C40 NbSi2 (P6222), +1.5% (10-10) biaxial strain
functional: GGA-PBEsol
density of states within about 0.2 eV of the Fermi level: 0.411 states/eV per atom
energy relative to the unstrained cell: 8.984 meV/atom
mean in-plane stress, positive in tension: 6.679 GPa

Hf2NbS3Te3 (P3m1), -3% (0001) biaxial strain
functional: EV93
density of states within about 0.2 eV of the Fermi level: 0.503 states/eV per atom

Ta3Ir4Ag (P4/mmm)
functional: LDA
density of states within about 0.2 eV of the Fermi level: 0.763 states/eV per atom

FeGa6Ge2 (P-62m), on the lattice of FeAl6Ge2
functional: optPBE-vdW
density of states within about 0.2 eV of the Fermi level: 0.374 states/eV per atom

Ti5Mn4Cu (P4/mmm)
functional: vdW-DF-cx
density of states within about 0.2 eV of the Fermi level: 1.043 states/eV per atom

Ni (R-3m)
functional: WC
density of states within about 0.2 eV of the Fermi level: 1.760 states/eV per atom
mean Fermi velocity: 2.213 10⁵ m/s
spin polarisation near the Fermi level: -81.04 %
largest spin moment on one atom: 0.689 μB
lab value: Ni (Fm-3m): ordered moment = 0.6 μB (for Ni, reduced to saturation at 0 K)

Co2BiCu2In (P3m1)
functional: HSE
density of states within about 0.2 eV of the Fermi level: 0.326 states/eV per atom
spin polarisation near the Fermi level: -14.88 %
largest spin moment on one atom: 1.870 μB

La5RuSe4 (I4/m)
functional: GGA-PBEsol
density of states within about 0.2 eV of the Fermi level: 0.932 states/eV per atom

Nb5Mo (P4/mmm), +1.8% shear strain between [001] and [110]
functional: GGA-PBEsol
density of states within about 0.2 eV of the Fermi level: 1.153 states/eV per atom
energy relative to the unstrained cell: 0.615 meV/atom
shear stress: 0.647 GPa

Ni3AgCu2Al2 (R3m), on the lattice of Ni3AgCu2Sn2
functional: GGA-PBEsol
density of states within about 0.2 eV of the Fermi level: 0.607 states/eV per atom

infinite-layer YNiO2 (P4/mmm)
functional: HSE
density of states within about 0.2 eV of the Fermi level: 0.084 states/eV per atom
spin polarisation near the Fermi level: 60.82 %

CsRbBi3 (Fmmm)
functional: MVS
density of states within about 0.2 eV of the Fermi level: 0.090 states/eV per atom

K2CrCl2Br2 (I4/mmm)
functional: SCAN
density of states within about 0.2 eV of the Fermi level: 0.134 states/eV per atom
spin polarisation near the Fermi level: 100 %
largest spin moment on one atom: 3.800 μB

Rh3Pb2S2 (R-3m), -1.6% biaxial strain in the (0001) plane
functional: TPSS
density of states within about 0.2 eV of the Fermi level: 0.482 states/eV per atom

Pd2Cd (P63/mmc)
functional: SCAN+rVV10
density of states within about 0.2 eV of the Fermi level: 0.313 states/eV per atom

PtCo2PdNi4 (Pmmm), +1% uniaxial strain along [100]
functional: GGA-PBEsol
density of states within about 0.2 eV of the Fermi level: 1.452 states/eV per atom
spin polarisation near the Fermi level: -76.41 %
largest spin moment on one atom: 1.787 μB
energy relative to the unstrained cell: 0.600 meV/atom
uniaxial stress, positive in tension: 1.722 GPa

Ca2SrCuO4 (Cmmm)
functional: r²SCAN
density of states within about 0.2 eV of the Fermi level: 0.089 states/eV per atom

AuPbBi (P3m1), -1% biaxial strain in the (0001) plane
functional: MS0
density of states within about 0.2 eV of the Fermi level: 0.455 states/eV per atom
mean Fermi velocity: 9.932 10⁵ m/s
mean in-plane stress, positive in tension: -0.422 GPa

Ta4Mn (I4/m)
functional: HSE
density of states within about 0.2 eV of the Fermi level: 0.597 states/eV per atom
shear modulus (Hill average): 83.07 GPa
Young's modulus (Hill average): 221.0 GPa
elastic constant C11: 317.2 GPa
elastic constant C12: 163.3 GPa
elastic constant C13: 166.3 GPa

ErB2C (Pmma)
functional: GGA-PBEsol
remark: doubtful
density of states within about 0.2 eV of the Fermi level: 1.200 states/eV per atom

ordered Cd0.5Zn0.5CuO2 (Pmmm)
functional: TASK
density of states within about 0.2 eV of the Fermi level: 0.406 states/eV per atom

NbCr2Se5S (Cm), uniaxial ε_[010] = +1%, ε_⊥ = 0
functional: r²SCAN+rVV10
density of states within about 0.2 eV of the Fermi level: 0.309 states/eV per atom
spin polarisation near the Fermi level: 37.52 %
largest spin moment on one atom: 2.899 μB

Cr7Ga (I4/mmm)
functional: r²SCAN
remark: doubtful
density of states within about 0.2 eV of the Fermi level: 0.064 states/eV per atom
spin polarisation near the Fermi level: -62.16 %
shear modulus (Hill average): 118.5 GPa
Young's modulus (Hill average): 264.2 GPa
elastic constant C11: 274.4 GPa
elastic constant C12: 30.28 GPa

CoNiSi2 (P21), lattice fixed to that of CoPtSi2
functional: GGA-PBEsol
density of states within about 0.2 eV of the Fermi level: 0.499 states/eV per atom

Al8Sn (I4/mmm)
functional: LDA
density of states within about 0.2 eV of the Fermi level: 0.404 states/eV per atom

NbS2 (R-3m), uniaxial ε_[1-100] = +4.5%, ε_⊥ = 0
functional: r²SCAN+D3(BJ)
density of states within about 0.2 eV of the Fermi level: 0.654 states/eV per atom
mean Fermi velocity: 4.190 10⁵ m/s
energy relative to the unstrained cell: 18.39 meV/atom
uniaxial stress, positive in tension: 6.379 GPa

FeCo3B4 (Pm), -0.75% uniaxial strain along [010]
functional: OFR2
density of states within about 0.2 eV of the Fermi level: 0.430 states/eV per atom
spin polarisation near the Fermi level: -43.97 %
largest spin moment on one atom: 1.091 μB

AuAgIn2 (P3m1), under an applied pressure of 1 GPa
functional: r²SCAN
remark: doubtful: the cell's symmetry or starting geometry may have kept it from a lower structure
density of states within about 0.2 eV of the Fermi level: 0.330 states/eV per atom
mean Fermi velocity: 9.944 10⁵ m/s

TiMnFePt (Pmmm), uniaxial ε_[001] = +2.4%, ε_⊥ = 0
functional: AM05
density of states within about 0.2 eV of the Fermi level: 0.697 states/eV per atom
mean Fermi velocity: 2.689 10⁵ m/s
spin polarisation near the Fermi level: -35.53 %
largest spin moment on one atom: 3.055 μB

Zr2CoAu3 (P4mm), lattice fixed to that of Zr2PdAu3
functional: r²SCAN
density of states within about 0.2 eV of the Fermi level: 0.344 states/eV per atom
spin polarisation near the Fermi level: 4.51 %
largest spin moment on one atom: 1.441 μB

W2Mo (Cmcm)
functional: TM
density of states within about 0.2 eV of the Fermi level: 0.483 states/eV per atom

Sc5Co (C2/m), +1% (001) biaxial strain
functional: GGA-PBEsol
density of states within about 0.2 eV of the Fermi level: 1.303 states/eV per atom
energy relative to the unstrained cell: 1.530 meV/atom
mean in-plane stress, positive in tension: 1.312 GPa